formula; symmetry; system; functional; remark; result; expt.
dhcp palladium; -; (0001) surface plane, thickness t = 11.3 Å; LDA+SOC; -; near-Fermi-level density of states (DOS, window half-width ≈ 0.2 eV) 2.147 states/eV per atom; -
In3GaAlAs5; R3m; (11-20) surface, 6.3 Å film; DFT-PBEsol; -; ionization energy 5.1 eV; -
ordered PbSn2Se1.5Te1.5; P2/m; -; SevenNet-0 (machine-learned potential); -; "Voigt–Reuss–Hill shear modulus 17.94 GPa; VRH-averaged elastic modulus E 46.46 GPa; isotropic Poisson ratio (VRH) 0.295; aggregate compressional wave velocity V_P 3.030 km/s; polycrystalline transverse sound velocity 1.633 km/s; Debye temperature from elastic wave velocities 172.7 K"; -
MoS2Se2Ta; P3m1; As_S (next to 3 Ta), substitution level 1/8; optB88-vdW; doubtful: it includes the strain energy of another functional's geometry; substitutional energy 2.4 eV; -
Nb3VN4; P-6m2; -; DFT-PBEsol; -; theoretical E_gap 0.0 eV; -
rock-salt ScN; Fm-3m; neutral Sc vacancy, 54-atom cell, Sc-rich; optB88-vdW; doubtful: it includes the strain energy of another functional's geometry; formation energy 9.5 eV; -
ordered Cd0.5Zn0.5Se; P-4m2; -; GLLB-SC; -; theoretical E_gap 1.7 eV; Cd0.5Zn0.5Se (alloy, F-43m): band gap 2.1 eV (experimental value quoted from Adachi's 2009 compilation)
zinc silicate phase II; -; v_Zn^{0}, 28-atom host supercell, chemical potentials taken from the elemental phases; DFT-r2SCAN; -; formation energy 7.2 eV; -
ordered In0.5Ga0.5S; R3m; two-dimensional crystal, 1 ML; PBEsol+D3; doubtful; ionization energy 6.6 eV; -
Ga2InN3; P2_1/m; -; DFT-PBEsol; -; volume 12 Å³/atom; -
MnNiTe2; R3m; -; rev-vdW-DF2; -; enthalpy of formation -0.1 eV/atom; -
LaY2H6F3; R-3m; -; revPBE; doubtful: it includes the strain energy of another functional's geometry; energy of mixing ΔE_mix (reference states: LaH2F and YH2F, both in space group P6/mmm) 6.117 meV per atom; -
ordered Hf0.5Ti0.5SiC2; P3m1; -; DFT-PBE; -; lowest optical-branch frequency at the BZ center (negative for an imaginary mode) 40.43 cm⁻¹; -
Al2In2AsSb3; Cmm2; -; DFT-PBEsol; -; theoretical E_gap 0.2 eV; -
Co3Ge2Se2; R-3m; -; PET-OMat-S (machine-learned potential); -; volume 15 Å³/atom; -
α-quartz GeO2; P3221; (0001) surface, 9.6 Å film; DFT-r2SCAN; doubtful: it includes the strain energy of another functional's geometry; surface energy per unit area 0.6 J/m^2; -